Computed values

Nb₃IrB₃ (C2/m) / PBE / V/N 11.9 Å3/atom
GeH₃Cl (Cmc2₁) / HSE06+D3 / V/N 15.8 Å3/atom
CoOF (Pmmn) / r2SCAN+U+rVV10 / V/N 10.6 Å3/atom
BaCaPb (Pnma) / PBE / V/N 39.6 Å3/atom
B2CS (I-42d) / r2SCAN / V/N 8.8 Å3/atom
MnPd2Bi (Fm-3m) / r2SCAN+rVV10 / V/N 17.6 Å3/atom
TlBr (P6₃/mmc) / PBE / V/N 47.6 Å3/atom [experiment: TlBr (Pm-3m): volume = 31.52 Å³/atom (diffraction)]
Ca₄LaAs₃ (I4/mcm) / PBE / V/N 27.9 Å3/atom
CaMn₂P₂ (P-3m1) / r2SCAN / V/N 19.4 Å3/atom
Sc₃SiC₄ (Immm) / r2SCAN / V/N 11.1 Å3/atom
KCuS (R32) / r2SCAN+rVV10 / V/N 25.1 Å3/atom
Ba₂Cu₄Zr₃S₁₀ (C2/m) / PBEsol / V/N 21.5 Å3/atom
Ba₂BiIrO₆ (R-3) / r2SCAN / V/N 15.3 Å3/atom
SrAlSi (P-6m2) / PBE / V/N 24.9 Å3/atom
MgZn₂P₂ (P6₃mc) / r2SCAN / V/N 19.4 Å3/atom
Co5Al3O12 (Pc) / r2SCAN / V/N 8.5 Å3/atom
alpha-WCl₆ / r2SCAN+rVV10 / V/N 25.1 Å3/atom [experiment: volume = 25.50 Å³/atom (diffraction)]
MgMn₂Sb₂ (P4₂/nmc) / r2SCAN+rVV10 / V/N 26.5 Å3/atom
Sr₂NiO₂Cl₂ (I4/mmm) / PBE / V/N 18.4 Å3/atom
Li₆Sb₄S₉ (C2/m) / PBEsol / V/N 20.9 Å3/atom
K₂Fe(SO₄)F₂ (P-1) / r2SCAN+U / V/N 16.1 Å3/atom
La4C2IBr4 (Immm) / r2SCAN+rVV10 / V/N 28.4 Å3/atom
Hf3Ni20Si6 (Fm-3m) / r2SCAN / V/N 11.9 Å3/atom
ZnNi₃Fe₂O₈ (R-3m) / r2SCAN / V/N 10.0 Å3/atom